Compound, Space group, Case, Theory, Remark, Result, lab value
SnPt2O6, C2/m, "sheet, 2 layers", PBEsol, -, hole mass (harmonic mean over directions) 1.696 m_e, -
Sc5Fe, C2/m, -, r2SCAN, -, formation energy 0.0 eV/atom, -
L21-TiNi2Al, -, "(110) face, d_slab = 6.2 Å", MEAM (force field), -, surface energy 2.0 J/m2, -
BSe, R-3m, "ultrathin sheet, 1L nanosheet", r2SCAN+D3(BJ), -, electron affinity 2.6 eV, -
alpha-RuP4, P21/c, -, r2SCAN, -, volume 15 Å³/atom, RuP4 (P-1): volume = 15.44 Å³/atom (diffraction)
Au2In6Sn, P-3m1, "(10-10) surface, 4.0 Å film", HSE06, doubtful, density of states within about 0.2 eV of the Fermi level 0.445 states/eV per atom, -
Nb5Se2, I4/mmm, "Ta substituting for Nb (8-fold site), 1 in 25", r2SCAN+D3(BJ), -, density of states within about 0.4 eV of the Fermi level 0.676 states/eV per atom, -
As2OS2, P1, -, r2SCAN-L, -, hole mass (harmonic mean over directions) 0.757 m_e, -
GaAl3As2Sb2, P3m1, -, PBEsol, -, formation energy -0.2 eV/atom, -
Mg2Cd2TeS3, Cm, -, HSE06, -, computed band gap 2.1 eV, -
Sr2MnO3Cl, P4/nmm, "(100) face, d_slab = 5.8 Å", r2SCAN, -, mean distance to the nearest neighbour 2.223 Å; distance between the film's outermost nuclei 4.171 Å; shortest distance between two atoms 1.847 Å, -
YCu2As2, P-3m1, "(11-20) face, d_slab = 4.0 Å", r2SCAN+SOC, doubtful: it includes the strain energy of another functional's geometry, surface energy 0.9 J/m2, -
ScPd3Au3, R-3, -, LDA, doubtful: it includes the strain energy of another functional's geometry, formation energy -0.5 eV/atom, -
HfTa2Nb3N6, P-6m2, "Ti(Ta) defect, substituted fraction x = 1/8", r2SCAN, -, lattice constant a 2.987 Å; lattice constant c 16.67 Å; mean distance from the doped site to its 6 nearest neighbours 2.193 Å; change in volume per atom -0.410 %, -
In5As2Sb3, Cm, -, HSE12, -, computed smallest direct gap 0.324 eV; hole mass (harmonic mean over directions) 0.057 m_e, "InAs0.4Sb0.6 (alloy, F-43m): optical gap = 0.1 eV (298 K, approximate composition of gap minimum; may be raised by Moss-Burstein shift, optical absorption)"
AgCo2NiF8, Cmmm, "(100) face, d_slab = 9.9 Å", HSEsol, not the ground state; doubtful: it includes the strain energy of another functional's geometry, surface energy 0.6 J/m2, -